DFT results

[revPBE+D3(BJ)] Sb₈Te₉ in R3̄m, uniaxially strained by +1% along [112̄0]: volume per atom = 30.8 Å^3/atom; vs experimental value: unstrained Sb8Te9 (R-3m): volume 31.85 Å³/atom (293 K, diffraction)
[SevenNet-l3i5+D3(BJ) (machine-learned potential)] Al₆TeSe₂S₃ in Cm: volume per atom = 24.4 Å^3/atom
[rev-vdW-DF2] Si₃C₂Sn in P3m1: volume per atom = 15.0 Å^3/atom
[PET-OMat-S+D3(BJ) (machine-learned potential)] ZrTi₂Ba₃O₉ in Cmmm, biaxially strained by -2.4% in the (001) plane: volume per atom = 13.1 Å^3/atom
[GGA-PBEsol] V₄HfC₃ in P6₃/mmc, uniaxially strained by +2% along [0001]: volume per atom = 11.1 Å^3/atom
[r²SCAN] In2GaAlP4 in Cm, -3% biaxial strain in the (001) plane: volume per atom = 22.1 Å^3/atom
[PET-MAD-S 1.6 (machine-learned potential)] GaInN₂ in R3m, biaxially strained by -1.2% in the (0001) plane: volume per atom = 13.2 Å^3/atom
[AM05] GaIn₃AsP₃ in Pmm2: volume per atom = 25.2 Å^3/atom
[r²SCAN] NaZn2Ta3O10 in P4/mmm: volume per atom = 13.9 Å^3/atom
[r²SCAN+rVV10] SnPbF₄ in C222₁, starting geometry C2221, variant 1: volume per atom = 16.9 Å^3/atom
[SevenNet-0 (machine-learned potential)] Mo₂CrTi₃N₆ in P6̄, biaxially strained by +1.5% in the (0001) plane: volume per atom = 10.8 Å^3/atom
[GFN1-xTB (tight binding)] Mo₄Se₇S in Cm (remark: doubtful: it relaxed to a cell whose proportions differ from the given one's by over 8%): volume per atom = 20.0 Å^3/atom
[GGA-PBE] TiZr₂HfO₈ in Cmm2, biaxially strained by +0.8% in the (001) plane: volume per atom = 12.5 Å^3/atom
[GGA-PBE] Ni₂Co₃Si₁₀ in C2/m, biaxially strained by -2.4% in the (001) plane: volume per atom = 12.6 Å^3/atom
[GGA-PBE] Pd₆GeSi₂ in P6̄, at a pressure of 6 GPa: volume per atom = 14.4 Å^3/atom
[CHGNet 0.3.0 (machine-learned potential)] BiAgSeTe in R3m: volume per atom = 32.3 Å^3/atom
[GGA-PBE] Zn3P2 in Pn-3m, at 4 GPa: volume per atom = 17.7 Å^3/atom; vs experimental value: Zn3P2 (P42/nmc) at ambient pressure: volume 18.59 Å³/atom (diffraction)
[LAK] Pb3HfZr2O9 in P3m1, -1.5% biaxial strain in the (0001) plane: volume per atom = 14.7 Å^3/atom
[LDA] Cd₂SeTe in P3m1: volume per atom = 29.7 Å^3/atom
[MACE-MPA-0+D3(BJ) (machine-learned potential)] ZnSn₃O₄ in Pmm2, biaxially strained by -1.5% in the (001) plane: volume per atom = 17.7 Å^3/atom
[GGA-PBE] Hg₃Mg₂Te₅ in Imm2: volume per atom = 36.5 Å^3/atom
[GFN1-xTB (tight binding)] AlB₃N₄ in Pmm2, at a pressure of 4 GPa: volume per atom = 9.6 Å^3/atom
[PBE+D3(BJ)] 1T-PtSe₂ in P3̄m1, at a pressure of 2 GPa: volume per atom = 19.2 Å^3/atom; vs experimental value: PtSe2 (P-3m1) at ambient pressure: volume 20.18 Å³/atom (diffraction)
[GGA-PBE] BaPbO3 in Imma, -1.5% uniaxial strain along [100]: volume per atom = 16.3 Å^3/atom; vs experimental value: unstrained BaPbO3 (Imma): volume 15.44 Å³/atom (diffraction)